Computed values

Compound	Symmetry	experimental value	Theory	B_0 [GPa]
perovskite KMgF3	-	bulk modulus = 75.11 GPa (perovskite, single crystal, 293 K, adiabatic, ultrasonic pulse)	LAK	86
CdSb	Pbca	-	optB88-vdW	41
CeNiC2	Amm2	-	OFR2	163
cubic NaClO3	-	bulk modulus = 25.58 GPa (cubic, 298 K, adiabatic, from single-crystal constants, ultrasonic pulse)	vdW-DF3-opt2	31
orthorhombic EuMnO3	-	bulk modulus = 185 GPa (orthorhombic distorted perovskite, powder, 298 K, Birch-Murnaghan fit, synchrotron high-pressure XRD)	BLYP	148
Ca2MgSi2O7	P-42_1m	bulk modulus = 93.5 GPa (powder, synchrotron X-ray diffraction)	HSE06+D3	101
wurtzite BeO	P6_3mc	bulk modulus = 220.1 GPa (wurtzite)	PBE0	228
rock salt LaS	-	bulk modulus = 89 GPa (powder, synchrotron X-ray diffraction in a diamond anvil cell)	PBE0	88
gupeiite (Fe3Si)	-	-	BEEF-vdW	203
α-AlO(OH)	-	bulk modulus = 145.3 GPa (ultrasonics by Haussühl)	MS2	156
β-GaS	P63/mmc	bulk modulus = 37 GPa	rev-vdW-DF2	33
hexagonal VB2	-	bulk modulus = 286 GPa	revPBE+D3	310